monoclinic zirconium tin sulfide (ZrSnS4) in P2/m was studied in PBE+D3(BJ), where its Voigt–Reuss–Hill shear modulus equals 21.65 GPa and its Young's modulus (Voigt–Reuss–Hill average) equals 54.05 GPa. Experimentally, Sn (I41/amd) has a Young's modulus of 50 GPa (293 K, annealed) and a Poisson's ratio of 0.36. Experimentally, Sn (tetragonal, I41/amd) has a shear modulus of 18 GPa (298 K). face-centered cubic Sn was studied in GFN1-xTB (tight binding), where its Voigt–Reuss–Hill shear modulus equals 66.85 GPa, its Young's modulus (Voigt–Reuss–Hill average) equals 179.3 GPa, its C11 equals 223.8 GPa, its C12 equals 170.5 GPa, its C44 equals 121.5 GPa and its polycrystalline Poisson's ratio ν (Hill average) equals 0.341. orthorhombic vanadium tantalum phosphide (VTa3P4) in Pmm2 was studied in PET-OMat-S (machine-learned potential), where its Voigt–Reuss–Hill shear modulus equals 119.8 GPa, its Young's modulus (Voigt–Reuss–Hill average) equals 297.0 GPa, its polycrystalline Poisson's ratio ν (Hill average) equals 0.239, its polycrystalline longitudinal elastic wave velocity vl equals 5.999 km/s, its shear sound speed (polycrystalline) equals 3.513 km/s and its Debye temperature from elastic constants equals 466.7 K. Within PET-OMAD-S (machine-learned potential), Li4Rh2HgSi in R3m is found to have a Voigt–Reuss–Hill shear modulus of 28.79 GPa, a Young's modulus (Voigt–Reuss–Hill average) of 77.93 GPa, a C11 of 154.6 GPa, a C12 of 70.40 GPa, a C13 of 48.73 GPa and a C33 of 154.0 GPa. In the lab, Si (Fd-3m) at ambient pressure shows a shear modulus of 66.5 GPa, a Young's modulus of 161 GPa (polycrystal, polysilicon) and a C11 of 165.7 GPa (single crystal, 293 K, ultrasonic). In the lab, Si (cubic, Fd-3m) at ambient pressure shows a C12 of 64 GPa (single crystal, 298 K, adiabatic). In the lab, Si (diamond, Fd-3m) at ambient pressure shows a C44 of 79.2 GPa (single crystal). Si (at p = 8 GPa) was studied in DFT (PBE), where its Voigt–Reuss–Hill shear modulus equals 66.62 GPa, its Young's modulus (Voigt–Reuss–Hill average) equals 168.5 GPa, its C11 equals 185.4 GPa, its C12 equals 86.47 GPa and its C44 equals 81.34 GPa. BaCaNb2O6 in P4/mmm was studied in MACE-MPA-0 (machine-learned potential), where its Voigt–Reuss–Hill shear modulus equals 63.39 GPa, its Young's modulus (Voigt–Reuss–Hill average) equals 169.1 GPa, its C11 equals 321.0 GPa, its C12 equals 102.2 GPa, its C13 equals 90.31 GPa and its C33 equals 321.2 GPa. wurtzite AlP in P63mc was studied in MACE-MPA-0 (machine-learned potential), where its Voigt–Reuss–Hill shear modulus equals 43.04 GPa, its Young's modulus (Voigt–Reuss–Hill average) equals 111.7 GPa, its C11 equals 152.6 GPa, its C12 equals 69.27 GPa, its C13 equals 50.73 GPa and its C33 equals 180.5 GPa. Ta2NbMoC4 in C2/m was studied in MACE-MPA-0 (machine-learned potential), where its Voigt–Reuss–Hill shear modulus equals 187.1 GPa, its Young's modulus (Voigt–Reuss–Hill average) equals 477.4 GPa, its polycrystalline Poisson's ratio ν (Hill average) equals 0.276, its polycrystalline longitudinal elastic wave velocity vl equals 7.360 km/s, its shear sound speed (polycrystalline) equals 4.096 km/s and its Debye temperature from elastic constants equals 608.0 K. monoclinic potassium bismuth sulfide (K2Bi4S7) in C2/c was studied in PET-OMAD-S (machine-learned potential), where its Voigt–Reuss–Hill shear modulus equals 8.14 GPa, its Young's modulus (Voigt–Reuss–Hill average) equals 21.52 GPa, its polycrystalline Poisson's ratio ν (Hill average) equals 0.322, its polycrystalline longitudinal elastic wave velocity vl equals 2.459 km/s, its shear sound speed (polycrystalline) equals 1.259 km/s and its Debye temperature from elastic constants equals 137.7 K. rhombohedral RuCo3GeSi3 in R3 was studied in PET-OMat-S (machine-learned potential), where its Voigt–Reuss–Hill shear modulus equals 94.02 GPa, its Young's modulus (Voigt–Reuss–Hill average) equals 243.2 GPa, its C11 equals 315.6 GPa, its C12 equals 129.4 GPa, its C13 equals 132.5 GPa and its C33 equals 344.7 GPa. Within rigid-ion Morse (force field), rhombohedral ZnSiO3 in R32 is found to have a Voigt–Reuss–Hill shear modulus of 73.61 GPa, a Young's modulus (Voigt–Reuss–Hill average) of 198.6 GPa, a C11 of 344.8 GPa, a C12 of 187.4 GPa, a C13 of 110.3 GPa and a C33 of 473.0 GPa. Within PET-MAD-S 1.6 (machine-learned potential), rhombohedral scandium indium gallium nitride (Sc2InGa2N5) in R-3m is found to have a Voigt–Reuss–Hill shear modulus of 110.2 GPa, a Young's modulus (Voigt–Reuss–Hill average) of 283.1 GPa, a C11 of 404.8 GPa, a C12 of 152.9 GPa, a C13 of 100.4 GPa and a C33 of 447.1 GPa. tetragonal scandium indium nitride (ScInN2) in P4/mmm was studied in MACE-MPA-0 (machine-learned potential), where its Voigt–Reuss–Hill shear modulus equals 115.3 GPa, its Young's modulus (Voigt–Reuss–Hill average) equals 285.3 GPa, its C11 equals 362.8 GPa, its C12 equals 75.83 GPa, its C13 equals 110.7 GPa and its C33 equals 306.7 GPa. Within PET-MAD-S 1.6 (machine-learned potential), tetragonal copper mercury titanium telluride (Cu2HgTiTe4) in I-42m is found to have a Voigt–Reuss–Hill shear modulus of 12.65 GPa, a Young's modulus (Voigt–Reuss–Hill average) of 35.09 GPa, a C11 of 60.91 GPa, a C12 of 45.88 GPa, a C13 of 46.77 GPa and a C33 of 65.48 GPa. Within GFN1-xTB (tight binding), rhombohedral tin germanide (SnGe) in R-3m is found to have a Voigt–Reuss–Hill shear modulus of 16.20 GPa, a Young's modulus (Voigt–Reuss–Hill average) of 44.19 GPa, a C11 of 71.19 GPa, a C12 of 47.64 GPa, a C13 of 38.93 GPa and a C33 of 96.45 GPa. Within rev-vdW-DF2, cubic scandium gallium carbide (Sc3GaC) in Pm-3m is found to have a Voigt–Reuss–Hill shear modulus of 87.20 GPa, a Young's modulus (Voigt–Reuss–Hill average) of 204.5 GPa, a C11 of 238.0 GPa, a C12 of 37.32 GPa, a C44 of 79.38 GPa and a polycrystalline Poisson's ratio ν (Hill average) of 0.173. Within PET-OMAD-S+D3(BJ) (machine-learned potential), BiGa2AlN4 in Pm is found to have a Voigt–Reuss–Hill shear modulus of 50.15 GPa and a Young's modulus (Voigt–Reuss–Hill average) of 135.6 GPa. MoCrS4 in P-6m2 was studied in SevenNet-0+D3(BJ) (machine-learned potential), where its Voigt–Reuss–Hill shear modulus equals 27.39 GPa, its Young's modulus (Voigt–Reuss–Hill average) equals 73.89 GPa, its C11 equals 170.9 GPa, its C12 equals 105.6 GPa, its C13 equals 40.19 GPa and its C33 equals 90.95 GPa. CoCu in P-6m2 was studied in SevenNet-0 (machine-learned potential), where its Voigt–Reuss–Hill shear modulus equals 48.11 GPa, its Young's modulus (Voigt–Reuss–Hill average) equals 129.8 GPa, its C11 equals 226.9 GPa, its C12 equals 132.0 GPa, its C13 equals 85.81 GPa and its C33 equals 231.3 GPa. hexagonal NiPd intermetallic in P63/mmc was studied in MACE-MPA-0 (machine-learned potential), where its Voigt–Reuss–Hill shear modulus equals 70.90 GPa, its Young's modulus (Voigt–Reuss–Hill average) equals 187.0 GPa, its C11 equals 262.2 GPa, its C12 equals 135.8 GPa, its C13 equals 108.9 GPa and its C33 equals 316.9 GPa. Within DFT (PBEsol), Ga3Al3As5Sb in P3m1 is found to have a Voigt–Reuss–Hill shear modulus of 37.43 GPa, a Young's modulus (Voigt–Reuss–Hill average) of 94.49 GPa, a C11 of 122.2 GPa, a C12 of 43.84 GPa, a C13 of 33.08 GPa and a C33 of 131.9 GPa. Within PET-OMat-S (machine-learned potential), monoclinic tantalum chromium molybdenum phosphide (Ta2CrMoP4) in Pm is found to have a Voigt–Reuss–Hill shear modulus of 83.04 GPa, a Young's modulus (Voigt–Reuss–Hill average) of 208.2 GPa, a polycrystalline Poisson's ratio ν (Hill average) of 0.254, a polycrystalline longitudinal elastic wave velocity vl of 5.360 km/s, a shear sound speed (polycrystalline) of 3.079 km/s and a Debye temperature from elastic constants of 412.7 K. Within PET-OMat-S (machine-learned potential), rock-salt MgTe is found to have a Voigt–Reuss–Hill shear modulus of 31.80 GPa, a Young's modulus (Voigt–Reuss–Hill average) of 77.58 GPa and an energy difference ΔE with respect to the wurtzite phase of 65.06 meV/atom. When Cu2S (phase not stated) is measured, the Debye temperature is 145 K. orthorhombic copper sulfide (Cu2S) in Cmcm was studied in DFT (PBE), where its Voigt–Reuss–Hill shear modulus equals 19.68 GPa, its Young's modulus (Voigt–Reuss–Hill average) equals 52.15 GPa, its polycrystalline Poisson's ratio ν (Hill average) equals 0.325, its polycrystalline longitudinal elastic wave velocity vl equals 3.817 km/s, its shear sound speed (polycrystalline) equals 1.943 km/s and its Debye temperature from elastic constants equals 252.6 K.